First-principles data

Formula; Symmetry; Case; Method; Remark; Result; experiment
Na2CdSiSe4; I-42m; -; HSE06+D3; -; magnetic moment 0.00 μB/atom; -
SmOsGe(001) slab; I4/mmm; -; r2SCAN meta-GGA; -; surface energy γ 0.52 J m⁻²; -
TaW8; R-3; -; r2SCAN meta-GGA; -; "modulus of rigidity (G) 148 GPa; E-modulus 384 GPa"; -
Pa2GeO6; P21/m; (001) surface; r²SCAN+rVV10; -; surface energy γ 0.36 J m⁻²; -
Al(NH3)PO4; P3; -; r²SCAN+rVV10; -; "ρ_calc 2.02 g cm⁻³; ΔE vs. competing phases 34 meV per atom; cohesive energy E_c 4.91 eV atom⁻¹"; -
BiInS3; Pnma; -; r²SCAN+rVV10; -; ΔE_f -0.58 eV atom⁻¹; -
corundum-type Mg4Ta2O9; P-3c1; -; r2SCAN meta-GGA; -; "ρ_calc 6.22 g cm⁻³; ΔE vs. competing phases -24 meV per atom; cohesive energy E_c 6.31 eV atom⁻¹"; -
Ca24PdSn3O30(O2); P4mm; -; r²SCANh; -; ΔE_f -2.85 eV atom⁻¹; -
LiMg2AlTeSe2S; R-3m; -; r2SCAN meta-GGA; -; ΔE_f -1.24 eV atom⁻¹; -
ZnBeSiO4; I-4; -; r2SCAN meta-GGA; -; r2SCAN electronic dielectric constant 2.97; -
Zr6TlAl6C9Sb2; P-3m1; -; r²SCAN+rVV10; -; "ρ_calc 6.03 g cm⁻³; ΔE vs. competing phases 27 meV per atom; cohesive energy E_c 6.28 eV atom⁻¹; DOS at E_F 0.21 per eV per atom"; -
BaAg2O2; I41/amd; -; r²SCAN+rVV10; -; "modulus of rigidity (G) 23 GPa; E-modulus 62 GPa"; -
InP; P42/mnm; -; r²SCAN+rVV10; -; volume 26.8 Å³/atom; InP (F-43m): volume = 25.03 Å³/atom (diffraction)
AgZn2AlTe4; I-42m; -; derived from a search for surface states (r²SCAN+rVV10); may differ on a face or cut of like energy; semilocal E_g(surface)/E_g(bulk) 100 %; -
La2Ir5Ga2; R-3m; (10-17) surface; r2SCAN meta-GGA; -; vacuum work function 3.59 eV; -
La2AlBN4; I-4; -; HSE06 hybrid DFT; -; magnetic moment 0.00 μB/atom; -
Cs2Ir2P2Cl; I4/mmm; -; r²SCAN+rVV10; -; "modulus of rigidity (G) 37 GPa; E-modulus 90 GPa"; -
Pd4AsSe7; P21; -; r2SCAN meta-GGA; -; calculated E_gap 0.00 eV; -
K3TlSnS4; P-43n; -; HSE06 hybrid DFT; -; calculated E_gap 3.22 eV; -
MgSc2HfTe6; Fdd2; -; r²SCAN+rVV10; -; ΔE_f -1.19 eV atom⁻¹; -
Ca6Cu22Cd; Fm-3m; -; r2SCAN meta-GGA; -; "ρ_calc 6.35 g cm⁻³; ΔE vs. competing phases 39 meV per atom; cohesive energy E_c 3.52 eV atom⁻¹; DOS at E_F 0.34 per eV per atom"; -
Ni3Cu6Ag2Au2Al6; I4/mmm; -; r2SCAN meta-GGA; -; "ρ_calc 8.80 g cm⁻³; ΔE vs. competing phases 29 meV per atom; cohesive energy E_c 4.09 eV atom⁻¹; DOS at E_F 0.30 per eV per atom"; -
CaMg3ScO4N; R3m; -; r2SCAN meta-GGA; -; "ρ_calc 3.66 g cm⁻³; cohesive energy E_c 5.50 eV atom⁻¹"; -
Mg2PCl; I-42d; (101) surface; r2SCAN meta-GGA; -; surface energy γ 0.36 J m⁻²; -
InMo2O4; P-1; -; r²SCAN+rVV10, with faces that a learned potential relaxed and DFT didn't; -; formation energy of a 5 nm nanoparticle from MLIP-relaxed slabs (no DFT relaxation) -1.682 eV atom⁻¹; -
TiS5(010) slab; Cmcm; -; r²SCAN+rVV10; -; ionisation energy 5.45 eV; -
CaFe4(AsO4)2(SO4)4; Fddd; -; r²SCAN+rVV10; -; incompressibility 88 GPa; -
Ca2Cu2Zn(110) slab; Immm; -; DFT (PBEsol); -; surface energy γ 0.76 J m⁻²; -
Ca2NdAg2; P4/mbm; -; r2SCAN meta-GGA; 4f moments left out; magnetic moment 0.00 μB/atom; -
Be2Si2SbAs3; Pmma; -; r2SCAN meta-GGA; -; volume 20.2 Å³/atom; -
LiSrCu(401) slab; C2/m; -; r2SCAN meta-GGA; -; surface energy γ 0.42 J m⁻²; -
CaMg2N2; P-3m1; -; HSE06 hybrid DFT; -; calculated E_gap 3.25 eV; band gap = 3.25 eV (powder, optical reflectance)